- Ag1 La1 O4 Ti1 (space group I4mm): SevenNet-l3i5 (machine-learned potential) elastic stiffness constant C44 25.37 GPa, isotropic Poisson ratio (VRH) 0.375, speed of sound (longitudinal, polycrystalline) 5.334 km/s, transverse wave speed c_T in a polycrystalline solid 2.388 km/s, elastic Debye temperature θ_D 337.8 K
- Ag1 Na3 O1 (space group Pm-3m): DFT-PBEsol elastic stiffness constant C44 17.67 GPa, isotropic Poisson ratio (VRH) 0.240, speed of sound (longitudinal, polycrystalline) 4.160 km/s, transverse wave speed c_T in a polycrystalline solid 2.433 km/s, elastic Debye temperature θ_D 298.4 K
- Co1 Ir1 Si4 (space group R-3m): PET-OMat-S (machine-learned potential) elastic stiffness constant C44 62.76 GPa, isotropic Poisson ratio (VRH) 0.373, speed of sound (longitudinal, polycrystalline) 5.698 km/s, transverse wave speed c_T in a polycrystalline solid 2.562 km/s, elastic Debye temperature θ_D 354.8 K
- platinum: DFT-PBE elastic stiffness constant C44 65.38 GPa, isotropic Poisson ratio (VRH) 0.395, speed of sound (longitudinal, polycrystalline) 3.960 km/s, transverse wave speed c_T in a polycrystalline solid 1.649 km/s, elastic Debye temperature θ_D 222.2 K; vs observed: C44 = 77 GPa (extrapolated to 0 K), Poisson's ratio = 0.39, longitudinal speed of sound = 4.08 km/s (ultrasonic), transverse speed of sound = 1730 m/s (293 K), Debye temperature = 225 K (average value)
- Bi1 Fe2 O6 Ti1 (space group R3): MACE-MPA-0 (machine-learned potential) elastic stiffness constant C44 21.02 GPa
- Ca1 Cd2 Hf1 Sn4 (space group P4/mmm): PET-OMAD-S (machine-learned potential) elastic stiffness constant C44 29.46 GPa
- Mo1 O6 Sn1 Sr1 (space group P312): SevenNet-0 (machine-learned potential) elastic stiffness constant C44 26.90 GPa, isotropic Poisson ratio (VRH) 0.335, speed of sound (longitudinal, polycrystalline) 4.912 km/s, transverse wave speed c_T in a polycrystalline solid 2.447 km/s, elastic Debye temperature θ_D 331.3 K
- Ga6Al2P7As (space group P3m1): PET-OMat-S (machine-learned potential) elastic stiffness constant C44 39.07 GPa, isotropic Poisson ratio (VRH) 0.245, theoretical Vickers hardness (H_v, empirical model) 7.038 GPa, speed of sound (longitudinal, polycrystalline) 6.078 km/s, transverse wave speed c_T in a polycrystalline solid 3.532 km/s, elastic Debye temperature θ_D 421.4 K
- Ga3 In1 S1 Se3 (space group P3m1): SevenNet-l3i5+D3(BJ) (machine-learned potential) elastic stiffness constant C44 7.24 GPa
- Ca1 Pb2 Sb2 (space group P-3m1): DFT-PBEsol elastic stiffness constant C44 11.46 GPa, isotropic Poisson ratio (VRH) 0.433
- H1 I1 V1 (space group P6_3/mmc): PET-OMat-S (machine-learned potential) elastic stiffness constant C44 9.30 GPa, isotropic Poisson ratio (VRH) 0.389
- Ag1 N1 Na2 (space group P4/mmm): PET-OMat-S (machine-learned potential) elastic stiffness constant C44 7.15 GPa, isotropic Poisson ratio (VRH) 0.292, speed of sound (longitudinal, polycrystalline) 4.231 km/s, transverse wave speed c_T in a polycrystalline solid 2.295 km/s, elastic Debye temperature θ_D 264.1 K